Calculated properties

## cubic gallium phosphide
LAK results
remark: without LO-TO splitting
ω_max(Γ): 348 cm-1
measured: highest zone-centre phonon = 365 cm⁻¹ (zincblende, quoted experimental phonon frequency)

## Cd₂GeSiN₄ (P2₁)
PET-OMAD-S (machine-learned potential) results
remark: without LO-TO splitting
ω_max(Γ): 892 cm-1

## LiRh₂As (Fm3̄m)
r2SCAN results
remark: without LO-TO splitting
ω_max(Γ): 430 cm-1

## Ga2PAs (P3m1), +2.4% biaxial strain in the (0001) plane, other dimensions held
MACE-MPA-0+D3(BJ) (machine-learned potential) results
remark: without LO-TO splitting
ω_max(Γ): 322 cm-1

## cubic SrF2 (Fm-3m)
PBE results
remark: without LO-TO splitting
ω_max(Γ): 273 cm-1
measured: highest zone-centre phonon = 383 cm⁻¹ (fluorite, 300 K)

## YGaAl2N4 (P3m1), -3% uniaxial strain along [0001], other dimensions held
PBE results
remark: without LO-TO splitting
ω_max(Γ): 817 cm-1

## MgZn₃O₄ (I4̄2m), -1.5% (001) biaxial strain
PBE results
remark: without LO-TO splitting
ω_max(Γ): 530 cm-1

## ZrWSe₅ (I4mm)
PET-OMat-S (machine-learned potential) results
remark: without LO-TO splitting
ω_max(Γ): 301 cm-1

## TaTe2 (R-3m), +1.5% uniaxial strain along [11-20]
PBE+D3(BJ) results
remark: without LO-TO splitting
ω_max(Γ): 219 cm-1

## Hg₂Zn₂SeTe₃ (R3m)
PET-OMAD-S (machine-learned potential) results
remark: without LO-TO splitting
ω_max(Γ): 186 cm-1

## Zr2FeBiTe2 (P-4m2)
MACE-MPA-0 (machine-learned potential) results
remark: without LO-TO splitting
ω_max(Γ): 162 cm-1

## zinc silicon nitride (ZnSiN₂) (P3m1)
SevenNet-l3i5 (machine-learned potential) results
remark: without LO-TO splitting
ω_max(Γ): 1016 cm-1